1. CaHe2ZrF6 (space group Fm-3m): r2SCAN lowest optical phonon at the zone centre (negative if imaginary) 45.63 cm⁻¹, mean electronic relative permittivity 1.937, long-wavelength refractive index (mean over directions) 1.392, birefringence (extraordinary less ordinary index) 0.000
2. ZnTlAlSe3Te (space group P1): PET-OMat-S (machine-learned potential) formation energy -0.51 eV/atom
3. cubic MgO₂, -4.5% biaxial strain in (001), no Poisson relaxation: HSE06 calculated smallest direct gap 7.009 eV, energy relative to the unstrained cell 46.68 meV/atom, mean in-plane stress, positive in tension -19.67 GPa; vs experimental value: MgO2 (Pa-3): optical gap = 4.41 eV (nanostructure, UV-Vis absorption)
4. PbIn₂SrCl₆ (space group R3, No. 146): vdW-DF formation energy -1.81 eV/atom
5. GaYH₆ (space group R3̄m, No. 166): r2SCAN volume 8.5 Å³/atom
6. PbO₂ (space group I4/m, No. 87), -4.5% [110] uniaxial strain: TM calculated band gap 0.56 eV; vs experimental value: unstrained PbO2 (β, P42/mnm): optical gap = 1.7 eV
7. ordered Sn₀.₂₅Si₀.₇₅ (space group P6̄m2, No. 187): PBEsol volume 23.2 Å³/atom
8. Ga₂In₂N₃As (space group Pmm2, No. 25), (010) biaxial strain, ε = +1.2%: PET-OMAD-S (machine-learned potential) volume 16.0 Å³/atom
9. Ca₂RbO₆At (space group R3̄, No. 148): LDA formation energy -2.02 eV/atom
10. In₃Ca (space group Pm3̄m, No. 221): PBEsol+D3(BJ) density of states within about 0.2 eV of the Fermi level 0.391 states/eV per atom, mean Fermi velocity 9.819 10⁵ m/s
11. Ni₅Hf (space group Cmmm, No. 65), (100) biaxial strain, ε = +1.5%: r2SCAN lowest optical phonon at the zone centre (negative if imaginary) 129.9 cm⁻¹
12. Nb₂NaRbO₆ (space group Pm, No. 6), cell parameters taken from KNaNb₂O₆: PBEsol (remark: without LO-TO splitting) highest zone-center phonon frequency 852 cm-1
13. PdY (space group Cmcm, No. 63): r2SCAN+rVV10 (remark: doubtful) mean Fermi velocity 4.808 10⁵ m/s
14. B1 PbTe: PBEsol birefringence (extraordinary less ordinary index) 0.000
15. β-WO₃ (space group Pbcn, No. 60), -1% [100] uniaxial strain: DSH calculated band gap 3.50 eV; vs experimental value: unstrained WO3 (phase not stated): band gap = 2.7 eV (indirect, approximate)
16. scheelite NbLuO₄ (space group I4₁/a, No. 88), (001) biaxial strain, ε = -0.5%: PBEsol (remark: without LO-TO splitting) highest zone-center phonon frequency 786 cm-1
17. ZnPt₂Sc (space group P4/mmm, No. 123): r2SCAN+SOC formation energy -1.01 eV/atom
18. Sn₂Zr₄CN (space group P3̄m1, No. 164): HSE06 formation energy -1.06 eV/atom
19. MoHfN (space group P4/nmm, No. 129): r2SCAN volume 13.1 Å³/atom
20. GaTa₂C MAX phase, +1.2% [11̄00] uniaxial strain: OFR2 density of states within about 0.2 eV of the Fermi level 0.392 states/eV per atom
21. In2Ga2P3Sb (space group R3m), on the lattice of In2Ga2As3Sb: PBEsol (remark: without LO-TO splitting) highest zone-center phonon frequency 319 cm-1
22. Ga₂InYN₄ (space group I4̄, No. 82), (001) biaxial strain, ε = -2.4%: r2SCAN energy relative to the unstrained cell 6.860 meV/atom, mean in-plane stress, positive in tension -3.450 GPa
23. Sn₂Ru (space group I4/mcm, No. 140): HSE06 volume 19.3 Å³/atom; vs experimental value: volume = 19.37 Å³/atom (diffraction)
24. CdIn₂F₄ (space group I4/mmm, No. 139), (001) biaxial strain, ε = +1.2%: r2SCAN+rVV10 lowest optical phonon at the zone centre (negative if imaginary) 61.00 cm⁻¹